First-principles data

r2SCAN0 predicts that MgAgP (space group P4/nmm) has a computed bandgap energy of 1.19 eV.
HSE06 hybrid DFT predicts that Sc6Ru4FeCo (space group Pmmm) (1 + 1 superlattice) has a computed bandgap energy of 0.00 eV.
DFT (PBEsol) gives zincblende GeC (space group F-43m) a computed bandgap energy of 1.52 eV.
r2SCAN meta-GGA predicts that Nb2IrPtSi2 (space group Pmc21) (1 + 1 superlattice) has a computed bandgap energy of 0.00 eV.
r2SCAN+D3(BJ) gives In2BiAs (space group P-4m2) a computed bandgap energy of 0.00 eV.
HSE06 hybrid DFT predicts that U2BiSbTe2 (space group P21/m) (2 + 2 superlattice) has a computed bandgap energy of 0.00 eV.
HSE06+D3 predicts that GaBiS (space group C2/m) has a computed bandgap energy of 0.74 eV.
evGW0@PBEsol gives BeMgCdSSe2 (space group Pmm2) (1 + 1 superlattice) a computed bandgap energy of 2.90 eV.
DFT (PBEsol) predicts that MnRhCoGa (space group F-43m) has a computed bandgap energy of 0.00 eV.
HSE06 hybrid DFT predicts that V2SiGeO4 (space group R-3m) (1 + 1 superlattice) has a computed bandgap energy of 0.00 eV.
LAK predicts that SnPbBiSbO4Cl2 (space group Cm) (2 + 2 superlattice) has a computed bandgap energy of 2.31 eV.
DFT (PBEsol) predicts that CsRbC2N2 (space group Pm) (1 + 1 superlattice) has a computed bandgap energy of 4.44 eV.
HSE06+D3 predicts that a sheet of SiS2 (two layers, parallel, S over a deeper S) has a computed bandgap energy of 2.28 eV.
r2SCAN+rVV10 gives a two-dimensional (2D) nanosheet of Ni3GaTe2 (two layers, turned 180°, Te over Ni) a computed bandgap energy of 0.00 eV.
HSE06 hybrid DFT gives Ta2Mo3W3 (space group Pmmn) (2 + 2 superlattice) a computed bandgap energy of 0.00 eV.
HSE06 hybrid DFT predicts that Rb2CaMgSb2 (space group P-4m2) has a computed bandgap energy of 1.77 eV.
In the lab, BaZrO3 (Pm-3m) shows a band gap of 5.0 eV (perovskite, powder, optical spectroscopy). HSE06 hybrid DFT predicts that cubic BaZrO3 has a computed bandgap energy of 4.71 eV.
optB88-vdW gives MnCrB2 (space group I-4m2) (1 + 1 superlattice) a computed bandgap energy of 0.00 eV.
WC gives Sr4GeSi3 (space group Pmm2) a computed bandgap energy of 0.00 eV.
mBJ predicts that BaAuAs (space group P63/mmc) has a computed bandgap energy of 0.00 eV.
As measured, SnS2 (2H polytype, hexagonal layered, P-3m1) has a band gap of 2.25 eV (single crystal, 300 K, FTIR optical absorption). HSE06 hybrid DFT gives SnS2 (space group I-42d) a computed bandgap energy of 3.00 eV.
HSE06 hybrid DFT predicts that CaYS2 (space group P4/mmm) has a computed bandgap energy of 0.00 eV.
PBEsol+DMFT predicts that MnFeIr4Co2 (space group Pmmm) (1 + 1 superlattice) has a computed bandgap energy of 0.00 eV.
HSE06 hybrid DFT gives SrPtSi2Ge (space group I4mm) a computed bandgap energy of 0.00 eV.